Simulation summary

monoclinic ZrPtS4 (P2/c); r2SCAN+D3(BJ); mean atomic volume 21.3 Å³/atom
tetragonal Cr4BC (P4/mbm); DFT-r2SCAN; K0 326 GPa
cubic Hf3Pd (Pm-3n); PET-OMat-S (machine-learned potential); mean atomic volume 20.1 Å³/atom
tetragonal Rb2MnI4 (I4/mmm); DFT-HSE06 (remark: not the ground state); magnetic moment per atom 0.71 μB per atom
LiZnBN2 (I-4m2); AM05+U; mh* (harmonic average over directions) 0.899 m₀; modulus of rigidity (Hill average) 29.99 GPa; modulus of elasticity (Hill average) 81.62 GPa; stiffness matrix element C11 134.8 GPa; stiffness matrix element C12 53.59 GPa
monoclinic Pt2NiAgCo8 (P2/m), -2% uniaxial strain along [010]; DFT-HSE06; N(E) within ~0.4 eV of EF 0.255 states/eV per atom; spin polarisation in the vicinity of the Fermi level -38.55 %; maximum site-projected spin moment 2.236 μB
trigonal In3Ga5Se5S3 (P3m1), at 0.5 GPa; r2SCAN+D3(BJ); mean atomic volume 24.7 Å³/atom
trigonal NiAg4Al5 (P3m1), -3% biaxial strain in the (0001) plane; DFT-r2SCAN; calculated band-gap energy 0.00 eV
tetragonal LaSb2O4Cl (P4/mmm); DFT-r2SCAN; mean atomic volume 16.6 Å³/atom
cubic AlAg3 (Pm-3m); WC; N(E) within ~0.2 eV of EF 0.296 states/eV per atom; average vF 11.95 10⁵ m/s
tetragonal V2NbCu3 (P4/mmm); HSEsol (remark: without LO-TO splitting); highest Γ-point phonon frequency 280 1/cm
orthorhombic Mn2Fe2CoNi3 (Fmmm); DFT-HSE06 (remark: doubtful: it includes the strain energy of another functional's geometry); heat of formation 0.12 eV per atom
orthorhombic KRbMnF5 (Pmmm); DFT-r2SCAN; mean atomic volume 17.8 Å³/atom
triclinic C4N5S3 (P-1), at 6 GPa; HSE06+D3(BJ); mean atomic volume 11.1 Å³/atom; vs lab value: C4N5S3 (P-1) at ambient pressure: volume = 14.26 Å³/atom (293 K, diffraction)
monoclinic MgGeO3 (P21/m), -3% uniaxial strain along [010]; rev-vdW-DF2; mh* (harmonic average over directions) 3.625 m₀; strain energy 10.23 meV per atom; longitudinal stress in uniaxial tension (+) or compression (−) -8.845 GPa
tetragonal Sr4CdS5 (I4/mmm); TASK; conduction-band effective mass 0.45 m₀
rhombohedral LaFBr2 (R3m), on the lattice of LaFI2; vdW-DF-cx; mh* (harmonic average over directions) 2.074 m₀
CClSb (I4mm), at 1.5 GPa; HSE06+D3; mean atomic volume 31.5 Å³/atom
cubic Sr2CoTaO6 (Fm-3m); DFT-HSE06; calculated band-gap energy 3.75 eV
Hf6Sb2As (P-62m); DFT-PBEsol; mean atomic volume 20.4 Å³/atom
orthorhombic Ti2MoGe2Si4 (C222), -0.75% biaxial strain in the (100) plane; PET-OMAD-S (machine-learned potential); strain energy 1.901 meV per atom; average in-plane normal stress (+ tensile, − compressive) -2.838 GPa
tetragonal Hf3Mn2Ag (P4/mmm), at 15 GPa; vdW-DF2; N(E) within ~0.2 eV of EF 0.701 states/eV per atom
rhombohedral BaNiS2O8 (R-3); DFT (LDA); magnetic moment per atom 0.17 μB per atom
B1 YAs; DFT (LDA); calculated band-gap energy 0.00 eV